Q: What does r2SCAN give for Lu6O3N2 in C2/m (-1.5% biaxial strain in the (100) plane)?
A: The theoretical bandgap energy is 0.00 eV.

Q: What does MS1 give for LaO2 in P42/mnm (remark: doubtful: a missing or small moment may come from starting with too little spin, or none)?
A: The theoretical bandgap energy is 0.00 eV.

Task: estimate the HSE06 result for Bi1 In1 in P4/mmm (at 1 GPa).
Answer: theoretical bandgap energy 0.00 eV

Task: estimate the PBEsol result for ordered SrAuIn0.5Ga2.5 in C2.
Answer: theoretical bandgap energy 0.00 eV

Q: What does rev-vdW-DF2 give for Pt1 S8 Sn2 V1 in P2/m (-2.4% uniaxial strain along [100])?
A: The theoretical bandgap energy is 0.00 eV.

Q: What does PBEsol give for In2 Pu1 in Cmmm (+2.25% biaxial strain in the (100) plane) (remark: not the ground state)?
A: The theoretical bandgap energy is 0.00 eV.

Task: estimate the LC-ωPBE result for GdCdAsO in P4/nmm.
Answer: theoretical bandgap energy 5.96 eV

Q: What does vdW-DF-C09 give for hexagonal HgO (-0.75% biaxial strain in the (10-10) plane)?
A: The theoretical bandgap energy is 0.48 eV.
In experiments on unstrained HgO (Pnma), the band gap is 2.2 eV (at an unstated temperature).

Task: estimate the HSE06+D3 result for Kr in Im-3m.
Answer: theoretical bandgap energy 8.63 eV
In experiments on Kr (solid), the band gap is 11.6 eV (ionization to conduction band bottom).

Q: What does DD-PBE0 give for Cl in Cmce (at 1.5 GPa)?
A: The theoretical bandgap energy is 5.23 eV.

Q: What does M06-SX give for Hf1 Li1 Rh1 Sn1 in F-43m?
A: The theoretical bandgap energy is 1.95 eV.

Q: What does PBEsol give for ordered Ti0.5Zr0.5WC2 in P2/m?
A: The theoretical bandgap energy is 0.00 eV.

Task: estimate the mBEEF result for Ag2 Pd5 Te1 in I4mm (-1.2% uniaxial strain along [001]).
Answer: theoretical bandgap energy 0.00 eV

Task: estimate the HSE06 result for ordered Zr0.5Ti0.5O2 in I-4m2.
Answer: theoretical bandgap energy 3.80 eV
In experiments on Zr0.5Ti0.5O2 (alloy, Pbcn), the band gap is 3.65 eV (diffuse reflectance at room temperature).

Q: What does HSE06 give for Bi2 S3 in P31c (+1.6% biaxial strain in the (0001) plane, other dimensions held)?
A: The theoretical bandgap energy is 1.83 eV.
In the lab, unstrained Bi2 S3 (Pnma) shows a band gap of 1.3 eV (298 K).

Task: estimate the HSE06 result for Ca3 Mg1 Mo4 O16 in C2 (+4.5% shear strain between [001] and [010]).
Answer: theoretical bandgap energy 4.27 eV

Q: What does PBEsol+D3(BJ) give for C8H6Te2 in P21/c (at 2 GPa)?
A: The theoretical bandgap energy is 1.75 eV.

Task: estimate the PBEsol result for Ba2 La1 O6 Ta1 in P21/c (+2.4% biaxial strain in the (010) plane).
Answer: theoretical bandgap energy 3.53 eV

Task: estimate the WC result for Cr1 Na1 S2 in P-3m1.
Answer: theoretical bandgap energy 1.04 eV

Q: What does HSE06 give for Cs2NiTeO6 in P-3m1?
A: The theoretical bandgap energy is 3.02 eV.

Q: What does HSE06 give for Fe1 Pd1 Pt6 in Pmm2?
A: The theoretical bandgap energy is 0.00 eV.

Q: What does r2SCAN give for Al3 Cu5 Ru4 in P3m1?
A: The theoretical bandgap energy is 0.00 eV.

Task: estimate the HSE12s result for Ca1 Ir1 La1 Pt1 in Amm2.
Answer: theoretical bandgap energy 0.00 eV

Q: What does HISS give for CoIn6 in P4/mmm?
A: The theoretical bandgap energy is 0.00 eV.